Calculated properties

wurtzite gallium(III) antimonide, (101̄0) facet, 3.8 Å film | r2SCAN | calculated smallest direct gap 1.842 eV; vs measured: GaSb (P63mc): band gap = 0.84 eV (nanostructure, monochromated valence EELS onset)
Zn₄S₂SeTe [Cm], (010) facet, 8.1 Å film | LDA | calculated smallest direct gap 1.931 eV
potassium aluminum tetrafluoride, film, in (100) orientation,, about 7 Å thick (on the ordered crystal's own axes), with Cl for the outermost F | r2SCAN | calculated smallest direct gap 5.982 eV
Ba₂ScTaS₆ [R3̄], (112̄0) facet, 7.1 Å film | HSE06 | calculated smallest direct gap 2.370 eV